CsMnGa2(PO4)3·2H2O (C2/c): theory against experiment

Volume. Calculations give 11.82 Å³/atom with r2SCAN+U. Measurements give 11.82 Å³/atom (296 K, diffraction).